Calculated properties

[DFT (r2SCAN)] (0 1 1)-oriented KLaO₇Ta₂ surface in Amm2: surface formation energy = 0.82 J/m²
[DFT (r2SCAN)] CaAs3 in P-1: volume = 23.4 Å³/atom [expt.: volume = 22.86 Å³/atom (diffraction)]
[Boltzmann equation in r2SCAN+rVV10] Zn2GeSiP4 in I-4: Wigner coherence term as a fraction of the total lattice thermal conductivity at 300 K (r2SCAN, Boltzmann transport) = 0.30 %, max-to-min anisotropy ratio of the phonon thermal conductivity at 300 K from r²SCAN BTE calculations = 1.07, smallest principal value of the lattice thermal conductivity tensor at 300 K from the Boltzmann transport equation with r²SCAN = 31.17 W m⁻¹ K⁻¹, mean relative spectral width of the phonon modes at 300 K from Boltzmann transport theory at the r²SCAN level = 0.75 %, mean phonon thermal conductivity κph at 300 K calculated using r2SCAN with van der Waals corrections = 32.6 W m⁻¹ K⁻¹
[r2SCAN+rVV10] (0001)-oriented Bi₃S₂Te surface in P3̄m1: E_vac − EF = 5.27 eV
[evGW0] T2-Al₂C₂Mg: calculated band gap = 2.86 eV
[DFT (r2SCAN)] InMg₂N in P6₃/mmc (remark: without scattering by electrons; metallic, and in good metals electrons carry most of the heat; the lattice part leaves out scattering by electrons, so may be too high): Wiedemann–Franz estimate of κe at T = 300 K = 18.00 W m⁻¹ K⁻¹, κL along a at 300 K (BTE, r2SCAN) = 9.00 W m⁻¹ K⁻¹, r2SCAN lattice thermal conductivity κL in the b direction at 300 K from the phonon Boltzmann equation = 9.00 W m⁻¹ K⁻¹, lattice contribution to the c-axis thermal conductivity at 300 K from Boltzmann transport theory at the r2SCAN level = 1.85 W m⁻¹ K⁻¹, isotopically pure average lattice thermal conductivity at 300 K (r2SCAN, BTE) = 6.97 W m⁻¹ K⁻¹, phonon thermal conductivity κph in the direction where it is highest, from the Boltzmann equation with r2SCAN at 300 K = 9.00 W m⁻¹ K⁻¹
[DFT (r2SCAN)] CdGeLi₂Te₄ in I4̄2m: ΔHf = -0.61 eV atom⁻¹
[PBE0] scheelite-type CaMoO4 in I41/a: εs = 11.1 [expt.: static permittivity = 9.5 (ceramic, microwave, sintered with Y2O3-Li2O aid at 775 C)]